{"compound": "MoW₂Si₆", "space_group": "C2/m", "system": "ε_biax = -0.5% in the (010) plane", "method": "PBEsol", "remark": "without LO-TO splitting", "highest phonon wavenumber at q = 0 (without LO–TO splitting) [1/cm]": 453}
{"compound": "PdNi", "space_group": "R3̄m", "method": "r2SCAN", "remark": "doubtful: it includes the strain energy of another functional's geometry", "formation energy from the elements [eV per atom]": 0.06}
{"compound": "Ti2W5", "space_group": "Fmmm", "method": "EAM (force field)", "atomic volume [Å3/atom]": 16.4}
{"compound": "Ti₂ZrBa₃O₉", "space_group": "Cmm2", "system": "ε_biax = -0.8% in the (100) plane", "method": "PBEsol", "unit cell dimension a [Å]": 5.724, "b-axis length [Å]": 16.96, "unit-cell parameter c [Å]": 4.125, "mass density [g/cm^3]": 6.160, "average nearest-neighbor distance [Å]": 2.105, "shortest Ba nearest-neighbour distance [Å]": 2.751}
{"compound": "SnSi5C4Ge2", "space_group": "P3m1", "system": "-2.4% uniaxial strain along [1-100]", "method": "LDA", "density of states within about 0.4 eV of the Fermi energy [states/eV per atom]": 0.184}
{"compound": "VNbTi₂S₈", "space_group": "Pmmm", "system": "shear strain of +4.5% between the [010] and [100] directions", "method": "PBE", "net magnetic moment μ [μB/atom]": 0.09}
{"compound": "Nb", "space_group": "Im-3m", "system": "-1.5% biaxial strain in the (001) plane", "method": "PBEsol", "density of states within about 0.2 eV of the Fermi energy [states/eV per atom]": 1.449, "Fermi velocity averaged over the Fermi surface [10⁵ m/s]": 5.780, "total energy per atom referenced to zero strain [meV/atom]": 6.715, "mean biaxial stress (tension positive) [GPa]": -4.205}
{"compound": "orthorhombic SnPd", "system": "ε_biax = -0.5% in the (010) plane", "method": "MACE-MPA-0 (machine-learned potential)", "total energy per atom referenced to zero strain [meV/atom]": 0.145, "mean biaxial stress (tension positive) [GPa]": -0.235}
{"compound": "HfSiO4", "space_group": "Cmmm", "system": "-2% biaxial strain in the (001) plane", "method": "PET-OMAD-S (machine-learned potential)", "min. optical phonon freq. at Γ (imag. as negative) [1/cm]": 114.8}
{"compound": "NiSe2", "space_group": "Pa-3", "system": "+3% biaxial strain in the (111) plane", "method": "PET-OMat-S (machine-learned potential)", "atomic volume [Å3/atom]": 18.1, "observed": "unstrained NiSe2 (Pa-3): volume = 17.65 Å³/atom (diffraction)"}
{"compound": "Y2OSe2", "system": "sheet", "method": "PBEsol", "valence band maximum below the vacuum level [eV]": 4.73}
{"compound": "AlMn₂GdAs", "space_group": "I4mm", "method": "SevenNet-0 (machine-learned potential)", "remark": "without LO-TO splitting", "highest phonon wavenumber at q = 0 (without LO–TO splitting) [1/cm]": 345}
{"compound": "Zn₃Mn", "space_group": "Pm3̄m", "system": "in the MnNi₃ lattice", "method": "PW91", "density of states within about 0.2 eV of the Fermi energy [states/eV per atom]": 0.434, "Fermi velocity averaged over the Fermi surface [10⁵ m/s]": 4.334, "spin polarization P close to the Fermi level [%]": 11.62, "largest single-site spin moment (m_max) [μB]": 1.905, "observed": "unstrained Zn3Mn (α): ordered moment = 2.5 μB (for Mn, neutron diffraction)"}
{"compound": "ordered RuGe₀.₂₅Si₀.₇₅", "space_group": "P2₁", "method": "PBE", "formation energy from the elements [eV per atom]": -0.53}
{"compound": "Ni₃IrGe₂Si₂", "space_group": "Pm", "method": "PBEsol", "formation energy from the elements [eV per atom]": -0.49}
{"compound": "K2SnGeCl6", "space_group": "Pm", "system": "+0.75% biaxial strain in the (100) plane", "method": "r2SCAN", "longest Cl–X distance (X = first-shell neighbor) [Å]": 2.562}